Calculated properties

LaYAl2O6 (R32)
functional: DFT (PBE)
unit-cell edge length a: 5.362 Å
c-axis lattice parameter: 13.00 Å
density: 5.813 g/cm^3
average distance from each atom to its closest neighbor: 2.003 Å
minimum first-shell distance around Y: 2.290 Å
longest Y–neighbour distance in the first coordination sphere: 2.290 Å

AgMnF3 (Pm-3m)
functional: DFT (PBEsol)
remark: not the ground state
net spin moment: 0.00 μB per atom

SnZnO2 (P4mm)
functional: rev-vdW-DF2
lowest zone-centre optic mode frequency (negative when imaginary): 145.8 cm⁻¹

wurtzite Si0.5Ge0.5 (P63mc), -1.2% [11-20] uniaxial strain
functional: DFT-LDA
strain energy: 1.562 meV per atom
tension-positive uniaxial stress: -2.040 GPa

cuprite-type silver oxide, (110) in-plane biaxial strain of -1.6%
functional: DFT (PBEsol)
strain energy: -0.313 meV per atom
average in-plane stress (tensile positive): 0.141 GPa

Nd2Li3Ag (R-3m)
functional: MACE-MPA-0 (machine-learned potential)
second-order elastic constant C44: 13.23 GPa
Poisson's ratio (Voigt–Reuss–Hill average): 0.344
isotropic aggregate VP: 2.972 km s⁻¹
transverse acoustic velocity vT in polycrystalline form: 1.449 km s⁻¹
ΘD (elastic): 168.8 K

Sn6SSe5 (Amm2), (001) in-plane biaxial strain of -3%
functional: rev-vdW-DF2
strain energy: 18.78 meV per atom
average in-plane stress (tensile positive): -3.943 GPa

SnPbSi2O8 (Pm)
functional: TPSS
electron effective mass m*: 0.29 m_e

Cu6ZnBi (Pmm2), (010) in-plane biaxial strain of +2%
functional: r2SCAN meta-GGA
unit-cell edge length a: 4.292 Å
unit-cell edge length b: 5.564 Å
c-axis lattice parameter: 4.696 Å
density: 9.708 g/cm^3
average distance from each atom to its closest neighbor: 2.540 Å
minimum first-shell distance around Cu: 2.429 Å

LaNi2SnSi (I4mm)
functional: DFT (PBEsol)
V/N: 18.0 Å3/atom

PdPt2Co3O6 (C2/m), (001) in-plane biaxial strain of +2.4%
functional: DFT (PBEsol)
longest Pt–neighbour distance in the first coordination sphere: 1.978 Å
ε⊥ (normal to the (001) plane): -1.250 %

alpha-silver orthovanadate, (001) in-plane biaxial strain of -1.5%
functional: r2SCAN meta-GGA
hole eff. mass (directional harmonic avg.): 1.239 m_e
strain energy: 1.197 meV per atom
average in-plane stress (tensile positive): -0.901 GPa

PtNi3Ge2Si2 (Amm2)
functional: MACE-MPA-0 (machine-learned potential)
V/N: 13.2 Å3/atom

InWO3 (Pm-3m), -1.5% uniaxial strain along [001]
functional: PET-OMat-S (machine-learned potential)
V/N: 13.4 Å3/atom

Pd3IrPt2Ge3 (Pm)
functional: PET-OMat-S (machine-learned potential)
V/N: 15.6 Å3/atom

SrBaRhO4 (I4mm), +1.2% biaxial strain in the (001) plane
functional: DFT (PBE)
calculated VBM–CBM gap: 0.00 eV

HfSTe, sheet, isotropic in-plane strain of +0.5%
functional: DFT-LDA
remark: doubtful
work function Φ: 4.89 eV

InCu7O4 (C2/m)
functional: r2SCAN meta-GGA
hole eff. mass (directional harmonic avg.): 1.520 m_e

ordered HgSnSe0.5Te1.5 (P4/mmm)
functional: MACE-MPA-0 (machine-learned potential)
second-order elastic constant C44: 11.22 GPa

Ni3Fe (C2/m), (001) in-plane biaxial strain of +1%
functional: DFT (PBE)
V/N: 11.2 Å3/atom
expt.: unstrained Ni3Fe (Pm-3m): volume 11.14 Å³/atom (diffraction)

cadmium metatantalate (P42/mnm)
functional: DFT (PBEsol)
electron effective mass m*: 1.33 m_e

MgHgS2 (P4/mmm)
functional: DFT (PBE)
lowest zone-centre optic mode frequency (negative when imaginary): 71.29 cm⁻¹

CSi3 (P3m1)
functional: DFT (PBE)
lowest zone-centre optic mode frequency (negative when imaginary): 135.0 cm⁻¹

Ga3Al3NP5 (Cm), +2% uniaxial strain along [010]
functional: PBE0@PBE
calculated minimum direct band gap: 1.318 eV